DFT results

| Crystal | Symmetry | Functional | Calculated band gap [eV] | lab value |
|---|---|---|---|---|
| trigonal Mg2Cd4Ge2Te3Se5 | P3m1, trigonal | DD-RSH-CAM with spin-orbit coupling | 1.16 | - |
| TaIrSn | F-43m | hybrid DFT (HSE06) | 1.61 | optical gap = 2.4 eV (diffuse reflectance) |